Compound  Symmetry  Case  Method  Remark  Mean atomic volume [A^3/atom]  experimental value
SnGe2Si3N8  C2/m  +2.4% uniaxial strain along [100]  PET-OMat-S (machine-learned potential)  -  10.0  -
FeCoNi  P3m1  +1% biaxial strain in the (0001) plane  PET-OMat-S (machine-learned potential)  -  11.2  -
silver gallium telluride (AgGaTe2)  Ama2, orthorhombic  -  GGA-PBEsol  -  30.0  AgGaTe2 (I-42d): volume 29.51 Å³/atom (diffraction)
La2TiCoS6  Fm-3m  -  GGA-PBEsol  -  18.9  -
rock-salt YSb  Fm-3m  -  r²SCAN+rVV10  -  29.7  volume 29.28 Å³/atom (diffraction)
indium gallium phosphide (In2GaP3)  Imm2, orthorhombic  -  PBEsol+D3  -  23.2  -
molybdenum arsenide (Mo2As3)  C2/m, monoclinic  -  rSCAN  -  17.4  -
Pb2SnSe2Te  Imm2  -  PET-OMat-S (machine-learned potential)  -  31.2  -
CrMoO6  Amm2  at 6 GPa  GGA-PBE  doubtful  13.3  -
titanium niobium nitride (Ti3NbN4)  P4/mmm, tetragonal  -  GGA-PBE  -  9.9  -
cesium tin lead chloride (Cs2SnPbCl6)  P4/mmm, tetragonal  at 8 GPa  GGA-PBEsol  -  28.2  -
AlB2P3  Cmcm  at 1 GPa  rev-vdW-DF2  -  17.3  -
Ru-Rh-Co-Al compound Ru2Rh3CoAl6  Pmmm, orthorhombic  -2% uniaxial strain along [001]  MACE-MPA-0 (machine-learned potential)  -  13.1  -
chromium molybdenum oxide (Cr2MoO9)  P4/mmm, tetragonal  -  CHGNet 0.3.0 (machine-learned potential)  -  13.0  -
beta-MoB2  R-3m, rhombohedral  -  GGA-PBEsol  -  9.0  MoB2 (P6/mmm): volume 8.14 Å³/atom (diffraction)
lead cadmium telluride (PbCdTe2)  R-3m, rhombohedral  -  PET-MAD-S 1.6 (machine-learned potential)  -  31.5  -